Computed values

formula; symmetry; system; theory; remark; result; observed
Pt4Ni2Ge2Si; Amm2; -2% biaxial strain in the (001) plane; GGA-PBE; -; N(E) within ~0.2 eV of EF 0.231 states/eV per atom; -
In2Sb2SeS2Te3; -; sheet, on the lattice of Bi2Sb2SeS2Te3; GGA-PBE; -; vacuum work function 5.34 eV; -
As3Ga2In4Sb3; No. 5; -1.2% uniaxial deformation along [001]; PET-OMAD-S+D3(BJ) (machine-learned potential); -; atomic volume 28.1 Å3/atom; -
FH6NaO6Te; No. 146; -; GGA-PBE; -; conduction-band effective mass 0.73 m₀; -
GaSe; -; sheet; HSEsol; -; calculated minimum direct band gap 2.918 eV; -
H2ZrTeO6; R-3; -; GGA-PBE; doubtful; mh* (harmonic average over directions) 1.123 m₀; -
Hg4Ni; No. 229; at a pressure of 6 GPa; r²SCAN; doubtful; N(E) within ~0.2 eV of EF 0.242 states/eV per atom; -
AuGaSTe; No. 6; -; GGA-PBE; -; atomic volume 28.3 Å3/atom; -
GeSiTa; No. 153; (11-20)-plane biaxial strain: +2%; GGA-PBEsol; -; atomic volume 15.5 Å3/atom; -
AlAsGa3P3; No. 8; (001)-plane biaxial strain: -1.5%; LDA; -; calculated minimum direct band gap 1.327 eV; -
O4SiTi; No. 3; -3.6% uniaxial deformation along [010]; PBEsol+U; doubtful; conduction-band effective mass 2.01 m₀; -
Al5As3GaP3; No. 156; -; r²SCAN; -; mh* (harmonic average over directions) 0.313 m₀; -
YIn2GaN4; I4/mmm; -; PET-OMAD-S (machine-learned potential); -; formation enthalpy -0.39 eV atom⁻¹; -
LaNaO6Zr2; No. 123; -; SevenNet-0 (machine-learned potential); -; atomic volume 14.4 Å3/atom; -
CuMnSb; I-4m2; -1.5% uniaxial strain along [100]; GGA-PBE; -; net magnetic moment μ 0.00 μB/atom; -
Ca2In2NiO6; No. 139; -; PBE+U; -; atomic volume 13.5 Å3/atom; -
BrCdI2K; No. 123; -; GGA-PBEsol; doubtful; N(E) within ~0.2 eV of EF 0.031 states/eV per atom; -
O4TaY; No. 115; -; GGA-PBE; -; atomic volume 11.7 Å3/atom; O4TaY (P2/c): volume 12.25 Å³/atom (diffraction)
FeO6Pb2Ta; No. 225; -; LAK; not the ground state; maximum local spin moment 4.189 μ_B; FeO6Pb2Ta (alloy, R3m): ordered moment 3.08 μB (for Fe, 10 K, neutron powder diffraction)
Se; No. 152; -; GGA-PBEsol; -; conduction-band effective mass 0.08 m₀; -
Br2Cd; -; sheet, lattice fixed to that of CdCl2; HSE06@PBE; -; calculated E_gap 4.34 eV; -
hexagonal Cl3La; -; -; GGA-PBE; -; atomic volume 27.3 Å3/atom; -
B2C2Ge3Zn3; No. 187; -; SCAN; -; calculated E_gap 0.00 eV; -
HgMgS2; No. 160; -; GGA-PBE; -; conduction-band effective mass 0.12 m₀; -
tetragonal O3PbTi; -; (001)-plane biaxial strain: -0.8%; GGA-PBE; doubtful: it relaxed to a cell whose proportions differ from the given one's by over 8%; minimum optical phonon frequency ω_min at the Γ point (imaginary modes negative) 96.63 cm-1; -
CoFe3Ni8; No. 47; (001) plane strained biaxially by -3.6%, remaining dimensions unchanged; GGA-PBEsol; -; "mean nearest-neighbour (NN) spacing 2.381 Å; d_min(Co–first shell) 2.381 Å; longest Co–X distance (X = first-shell neighbor) 2.422 Å"; -
Ca2Cr2O5; Pbam; -; GGA-PBEsol; not the ground state; maximum local spin moment 2.173 μ_B; -
S2TaTe2Ti; -; sheet, -2% in-plane biaxial strain; SevenNet-l3i5 (machine-learned potential); -; "strain-induced change in total energy 5.971 meV/atom; mean in-plane stress (σxx + σyy)/2 (negative in compression) -1.377 N/m"; -
NiAs-type MoN; P63/mmc; -1% biaxial strain in the (0001) plane; GGA-PBEsol; -; perpendicular strain ε⊥ along the (0001) normal 0.625 %; -
WMoRu3Co3; Pm; -; LDA; doubtful: it includes the strain energy of another functional's geometry; formation enthalpy -0.07 eV atom⁻¹; -
FeVO4; Cmcm; -; GGA-PBEsol; -; net magnetic moment μ 0.78 μB/atom; -
CsRbPtCl3Br3; R3m; -; GGA-PBE; -; "lattice parameter a 7.541 Å; unit-cell edge length c 18.61 Å; ρ 4.128 g/cm^3; mean nearest-neighbour (NN) spacing 2.722 Å"; -